CuPbBi in F-43m, at 3 GPa / HSE06 hybrid DFT / calculated band gap E_g: 0.00 eV
KGaH4 in F-43m / HISS / calculated band gap E_g: 6.32 eV
tetragonal AgSbSn in I4mm / PBEsol+SOC / calculated band gap E_g: 0.00 eV
rhombohedral ordered Mg₀.₂₅Cd₀.₇₅S₀.₂₅Te₀.₇₅ in R3m / B3LYP / calculated band gap E_g: 1.66 eV
SnGeSi6 in Amm2 / HSE12s / calculated band gap E_g: 0.55 eV
tetragonal In₄BP₅ in I4̄m2, at the lattice parameters of Ga₄BP₅ / EV93 / calculated band gap E_g: 0.00 eV
rhombohedral Cs₂AuBr in R3m / RS-DDH / calculated band gap E_g: 4.40 eV
rhombohedral WSTe in R3m, biaxially strained by -1.5% in the (0001) plane / HSE06+D3(BJ) / calculated band gap E_g: 1.13 eV
triclinic ordered MgAs₀.₅P₃.₅ in P1, biaxially strained by -2% in the (001) plane / r2SCAN meta-GGA / calculated band gap E_g: 0.59 eV
NaK3Br4 in Cmmm / AM05 / calculated band gap E_g: 4.32 eV
hexagonal TiSiO₄ in P6₃mc / GW (G₀W₀@HSE06) / calculated band gap E_g: 7.68 eV
monoclinic Cu₂MnSnSSe₃ in Cm / HSE06 hybrid DFT (remark: doubtful) / calculated band gap E_g: 0.88 eV
orthorhombic ordered AlP₀.₂As₀.₆Sb₀.₂ in Imm2 / HSE06 hybrid DFT / calculated band gap E_g: 1.76 eV
NaCl, biaxially strained by +1.6% in the (110) plane / GW (G₀W₀@LDA) / calculated band gap E_g: 7.96 eV; vs expt.: unstrained NaCl (Fm-3m): band gap 8.8 eV (single crystal, approximate, from Wannier-Mott exciton series limit)
tetragonal NbPd₂Pt in I4/mmm / HISS / calculated band gap E_g: 0.00 eV
orthorhombic Ti₂Ta in Cmcm / OFR2 / calculated band gap E_g: 0.00 eV
monoclinic ordered In₀.₈Al₀.₂Sb₀.₆P₀.₄ in Cm, biaxially strained by +1% in the (001) plane, cell otherwise fixed / DFT (PBEsol) / calculated band gap E_g: 0.00 eV
hexagonal CuScSn in P6₃mc, at the lattice parameters of CuTiSn / r2SCAN meta-GGA / calculated band gap E_g: 0.00 eV
tetragonal AgSn₂ in I4/mcm / HSE06 hybrid DFT / calculated band gap E_g: 0.00 eV
trigonal TiSi₅C₆ in P3m1 / GFN1-xTB (tight binding) / calculated band gap E_g: 0.56 eV
orthorhombic TiWN in Imma / r²SCAN+SOC / calculated band gap E_g: 0.00 eV
Ru4GeSi in P4/mmm, on the lattice of Pt4GeSi / HSE06 hybrid DFT / calculated band gap E_g: 0.00 eV
trigonal Ba₂SeH₂ in P3̄m1, P = 4 GPa / mBEEF / calculated band gap E_g: 2.73 eV
rhombohedral SrSnSe₂ in R3̄m / GW (G₀W₀@r²SCAN) / calculated band gap E_g: 1.77 eV
TiSnS3Se in Pm / rev-vdW-DF2 / calculated band gap E_g: 0.00 eV
orthorhombic Zr₂Zn₃Al in Pmm2 / HSE12s / calculated band gap E_g: 0.00 eV
hexagonal Nb₂RuAl₃ in P6₃/mmc / MS1 / calculated band gap E_g: 0.00 eV
rhombohedral SrPbO₃ in R3̄, at the lattice parameters of BaPbO₃ / HSE06 hybrid DFT / calculated band gap E_g: 2.49 eV; vs expt.: unstrained SrPbO3 (Pnma): band gap 1.76 eV (optical)
tetragonal BeZn₃Te₄ in I4̄2m, biaxially strained by -1% in the (001) plane / HSE06 hybrid DFT / calculated band gap E_g: 2.73 eV
rhombohedral GeSb₂S₄ in R3̄m, biaxially strained by -3% in the (0001) plane, cell otherwise fixed / HSE06 hybrid DFT / calculated band gap E_g: 0.59 eV
tetragonal B₂NP in I4̄2d / M08-SO / calculated band gap E_g: 5.83 eV
monoclinic Y₄AsP₂Se in P2/m / PBEsol+SOC / calculated band gap E_g: 0.00 eV